Computed values

Compound & Symmetry & measured & Theory & Cell volume per atom [Å3/atom] \\
\hline
zinc-blende GaN & F-43m & GaN (P63mc): volume 11.52 Å³/atom (diffraction) & DFT (LDA) & 11.1 \\